Computed values

compound  symmetry  system  observed  functional  remark  result
VNbW2C2  Pm  -  -  GGA-PBEsol  -  bulk modulus 281 GPa
Mg2SeTe  R-3m  +0.5% uniaxial strain along [1-100]  -  GGA-PBEsol  without LO-TO splitting  highest phonon wavenumber at q = 0 (without LO–TO splitting) 302 cm⁻¹
trigonal PbMg3SeTe3  P3m1  -  -  PET-MAD-S 1.6 (machine-learned potential)  without LO-TO splitting  highest phonon wavenumber at q = 0 (without LO–TO splitting) 288 cm⁻¹
trigonal GaAlAsSb  P3m1  under biaxial strain of -2.4% in the (0001) plane  -  GGA-PBEsol  -  volume 24.7 Å^3/atom
orthorhombic MgCuAl  Imma  -  -  PET-OMAD-S (machine-learned potential)  without LO-TO splitting  highest phonon wavenumber at q = 0 (without LO–TO splitting) 424 cm⁻¹
cubic La2Zr2O7  Fd-3m  -  -  PBE0  -  theoretical E_g^dir 6.400 eV
Pd4GeSi  P4/mmm  -  -  r2SCAN+SOC  -  N(E) within ~0.2 eV of E_F 0.316 states/eV per atom
hexagonal Y2ScGa6  P6/mmm  -  -  HSE  -  bulk modulus 81 GPa
arsenopyrite FeAsS  -  -  band gap 0.78 eV  HSE  -  theoretical E_g^dir 1.631 eV
trigonal Zr2Ru  P-3m1  -  -  HSE  -  formation energy per atom -0.36 eV/atom
rhombohedral Sc2MgS4  R3m  -  -  SevenNet-l3i5 (machine-learned potential)  -  formation energy per atom -1.65 eV/atom
trigonal Pd9Ag2Au  P-3m1  -  -  WC  doubtful: it includes the strain energy of another functional's geometry  formation energy referenced to the Pm-3m phases of Pd3Ag and Pd3Au -2.969 meV/atom
W2MoPd  P4/mmm  -  -  PET-MAD-S 1.6 (machine-learned potential)  -  volume 15.6 Å^3/atom
hexagonal Mo4SnPN2  P-6m2  -  -  HSE  -  lowest ω_opt(Γ) (< 0 if imaginary) 76.51 cm⁻¹
AgGaCl3Br  P1  +2% uniaxial strain along [100]  -  HISS  -  lowest ω_opt(Γ) (< 0 if imaginary) 23.59 cm⁻¹
SrGa5  P6/mmm  -  -  MACE-MPA-0 (machine-learned potential)  without LO-TO splitting  highest phonon wavenumber at q = 0 (without LO–TO splitting) 149 cm⁻¹
monoclinic ZnCd5Se6  C2  -  -  optPBE-vdW  -  formation energy per atom -0.53 eV/atom
tetragonal Ag2ScBO4  I-4  -  -  r²SCAN  -  volume 12.1 Å^3/atom
Fr2ZnF4  I4/mmm  -  -  HSE  -  bulk modulus 25 GPa
tetragonal SrPdSn2Si  I4mm  -  -  GGA-PBEsol  -  lowest ω_opt(Γ) (< 0 if imaginary) 90.14 cm⁻¹
orthorhombic Ca2Au2CoNiP4  C222  -  -  GGA-PBEsol  doubtful: the cell isn't fully relaxed  formation energy per atom -0.57 eV/atom
TiZr3SSe7  P3m1  -  -  HISS+SOC  -  theoretical bandgap 0.84 eV
trigonal Y2SSeH2  P-3m1  -  -  GGA-PBEsol  -  electron band mass 0.27 m0
orthorhombic Mg2HgSTe2  Imm2  -  -  r²SCAN  -  harmonic average of the effective mass of holes over crystal directions 0.372 m0
tetragonal AgZnAsS4  I-4  -  -  evGW0@r2SCAN  -  theoretical bandgap 2.89 eV
orthorhombic SrLi2SiTe4  I222  -  -  MS2  doubtful: it includes the strain energy of another functional's geometry  formation energy per atom -0.90 eV/atom
orthorhombic PtCu3  Pmmm  -  -  MS1  -  N(E) within ~0.2 eV of E_F 0.356 states/eV per atom; average Fermi velocity 6.639 10⁵ m/s
tetragonal ScHf2Cu3  P4/mmm  lattice parameters set to ScHf2Rh3 values  -  HSE  -  N(E) within ~0.2 eV of E_F 0.752 states/eV per atom
Li2Nb2Se3Te  P3m1  -  -  LDA  -  stiffness matrix element C13 39.39 GPa; stiffness matrix element C33 105.0 GPa; stiffness matrix element C44 45.06 GPa; polycrystalline Poisson's ratio ν (Hill average) 0.222; longitudinal wave speed c_L in a polycrystal 4.624 km/s; polycrystalline shear wave velocity 2.766 km/s
FeGa  Pm-3m  -  FeGa (R-3m): volume 13.33 Å³/atom (diffraction)  r²SCAN  -  volume 12.7 Å^3/atom
PtPdSi  F-43m  -  -  GGA-PBEsol  -  volume 15.1 Å^3/atom
tetragonal ordered In0.75Ga0.25Bi  P-4m2  -  -  LDA  -  lowest ω_opt(Γ) (< 0 if imaginary) 22.13 cm⁻¹